Computed values

Task: estimate the LAK result for Sn2GeSi2CN8 (space group Pm, #6).
Answer: calculated band gap 1.5 eV

Q: What does HSE give for the (11-20) surface of GaAl2As2Sb (space group P3m1) (8.3 Å film)?
A: The calculated band gap is 1.5 eV.

Task: estimate the B3LYP result for Al4In2P2As3Sb (space group Cm, #8).
Answer: calculated band gap 2.0 eV

Task: estimate the GGA-PBEsol result for Zr6C5N (space group P-31m, #162).
Answer: calculated band gap 0.0 eV

Task: estimate the GGA-PBE result for ordered SrHf0.25Zr0.25Ti0.5O3 (space group Pmm2, #25).
Answer: calculated band gap 2.8 eV

Experiment gives InSe (gamma, layered, R3m) an optical gap of 1.69 eV (few layers, 3 layers, 300 K, photoluminescence).
Task: estimate the PBE0@PBE result for a free-standing 2D crystal of γ-indium monoselenide (1 layer).
Answer: calculated band gap 3.0 eV

Measurements on LiGaTe2 (chalcopyrite, I-42d) find a band gap of 2.31 eV.
Task: estimate the optB86b-vdW result for lithium gallium telluride (space group R3m, #160).
Answer: calculated band gap 0.0 eV

Experiment gives bulk Si (diamond, Fd-3m) a band gap of 1.11 eV (298 K).
Task: estimate the HSE06@PBE result for silicon(001) surface (space group C2/m, #12) (4.7 Å film, hydrogen-capped).
Answer: calculated band gap 2.6 eV